[r2SCAN meta-GGA] InRbSe (Cmcm), +1% uniaxial deformation along [010]: a = 4.107 Å, cell length b = 18.54 Å, c-axis length = 5.366 Å, ρ = 4.539 g/cc, mean NN distance = 3.001 Å, shortest Rb–neighbor distance in the first coordination shell = 3.467 Å
[r2SCAN meta-GGA] ordered Sn0.375Ge0.375Si0.25 (Pmm2): a = 4.189 Å, cell length b = 4.218 Å, c-axis length = 11.98 Å, ρ = 4.944 g/cc, mean NN distance = 2.544 Å
[r2SCAN meta-GGA] ordered In0.25Ga0.75N (Amm2), (001) biaxial strain, ε = -1%: a = 3.236 Å, cell length b = 6.492 Å, c-axis length = 9.396 Å, ρ = 6.392 g/cc, mean NN distance = 1.966 Å, shortest In–neighbor distance in the first coordination shell = 2.090 Å
[r2SCAN meta-GGA] ordered Ba0.5Sr0.5Al2 (F-43m): a = 8.390 Å, ρ = 3.743 g/cc, mean NN distance = 3.136 Å
[r2SCAN meta-GGA] SeTi2 (P63/mmc), (0001) biaxial strain, ε = -1.2%: a = 3.244 Å, c-axis length = 11.36 Å, ρ = 5.608 g/cc, mean NN distance = 2.587 Å, shortest Ti–neighbor distance in the first coordination shell = 2.587 Å, longest Ti bond length in the first coordination shell = 2.819 Å
[r2SCAN meta-GGA] Co2CuNb3 (P-3m1), -1% uniaxial deformation along [11-20]: a = 4.295 Å, c-axis length = 5.355 Å, ρ = 8.996 g/cc, mean NN distance = 2.544 Å, shortest Cu–neighbor distance in the first coordination shell = 2.677 Å, longest Cu bond length in the first coordination shell = 2.875 Å
[r2SCAN+D3(BJ)] Hf2S6Ti (C2/m): a = 13.18 Å, cell length b = 3.562 Å, c-axis length = 8.483 Å, ρ = 5.169 g/cc, mean NN distance = 2.476 Å, β (conventional cell) = 105.6 degrees
[DFT (PBEsol)] AlN3ScY (P3m1), +2% uniaxial deformation along [0001]: a = 3.169 Å, c-axis length = 7.858 Å, ρ = 4.930 g/cc, mean NN distance = 2.219 Å, shortest N–neighbor distance in the first coordination shell = 2.148 Å, longest N bond length in the first coordination shell = 2.353 Å
[DFT (PBEsol)] InTm2 (P63/mmc), pressurized to 3 GPa: a = 5.198 Å, c-axis length = 6.578 Å, ρ = 9.769 g/cc, mean NN distance = 3.097 Å, shortest In–neighbor distance in the first coordination shell = 3.001 Å, longest In bond length in the first coordination shell = 3.422 Å; vs expt.: InTm2 (P63/mmc) at ambient pressure: a = 5.274, c = 6.621 Å (diffraction)
[HSE06 hybrid DFT] wurtzite CdO (P63mc): a = 3.634 Å, c-axis length = 5.703 Å, ρ = 6.537 g/cc, mean NN distance = 2.193 Å; vs expt.: CdO (cubic, Fm-3m): density = 8150 kg/m³ (298 K)
[r2SCAN meta-GGA] PtCoO2 (R-3m), +2.4% biaxial strain in the (0001) plane: a = 2.891 Å, c-axis length = 17.60 Å, ρ = 11.18 g/cc, mean NN distance = 1.935 Å, shortest Co–neighbor distance in the first coordination shell = 1.915 Å, longest Co bond length in the first coordination shell = 1.915 Å; vs expt.: unstrained PtCoO2 (delafossite, R-3m): a = 2.82, c = 17.8 Å
[HSE06 hybrid DFT] ordered In0.6Al0.4P (I-4m2): a = 4.048 Å, c-axis length = 28.66 Å, ρ = 3.913 g/cc, mean NN distance = 2.465 Å
[r2SCAN meta-GGA] CGaV2 MAX phase: a = 2.917 Å, c-axis length = 12.79 Å, ρ = 6.471 g/cc, mean NN distance = 2.180 Å; vs expt.: a = 2.93, c = 12.84 Å (MAX phase), density = 6.39 g/cm³ (theoretical density from lattice parameters)
[DFT (PBEsol)] Cu4Ni (C2/m): a = 4.319 Å, cell length b = 2.506 Å, c-axis length = 10.33 Å, ρ = 9.381 g/cc, mean NN distance = 2.486 Å, mean interatomic distance between nickel and its 12 nearest neighbouring atoms = 2.490 Å
[r2SCAN meta-GGA] Ge2NiPtTi2 (R3m), -2% uniaxial deformation along [0001]: a = 4.115 Å, c-axis length = 19.71 Å, ρ = 8.530 g/cc, mean NN distance = 2.443 Å, shortest Ni–neighbor distance in the first coordination shell = 2.383 Å, longest Ni bond length in the first coordination shell = 2.490 Å
[DFT (PBEsol)] AgBiMg (C2/m): a = 8.644 Å, cell length b = 4.947 Å, c-axis length = 7.535 Å, ρ = 7.940 g/cc, mean NN distance = 2.867 Å, β (conventional cell) = 117.7 degrees